Q: What does MS-PBEl give for Cs2SiCl4Br2 [I4/mmm] (remark: doubtful)?
A: The harmonic average of the effective mass of holes over crystal directions is 2.612 m_e.

Q: What does LC-ωPBE give for beta-zinc molybdate (+3% uniaxial strain along [001])?
A: The cell volume per atom is 10.9 A^3/atom.
Experiment gives unstrained ZnMoO4 (P-1) a volume of 14.27 Å³/atom (diffraction).

Task: estimate the DFT-PBEsol result for ordered In0.2Ga0.8P0.2As0.8 [Cm].
Answer: conduction-band effective mass 0.03 m_e

Task: estimate the DFT-r2SCAN result for Y2PdTe [R-3m].
Answer: ab-plane ρ × λ 26.69 10⁻¹⁶ Ω m² and product of resistivity and electron mean free path along the c direction 20.45 10⁻¹⁶ Ω m²

Task: estimate the DFT-r2SCAN result for Ti5SiMo2Ru4 [I4/mmm].
Answer: cell volume per atom 14.4 A^3/atom

Q: What does DFT-r2SCAN give for hcp calcium [P6_3/mmc] (remark: without LO-TO splitting)?
A: The maximum zone-center phonon frequency (no LO-TO splitting) is 155 1/cm.

Q: What does DFT-r2SCAN give for Sr2Au [Fm-3m]?
A: The C44 is 0.89 GPa and the Hill-averaged Poisson ratio is 0.410.

Task: estimate the DFT-PBEsol result for NbGa3 [I4/mmm] (+1.6% uniaxial strain along [001], other dimensions held).
Answer: E_strain 3.282 meV per atom and tension-positive uniaxial stress 4.161 GPa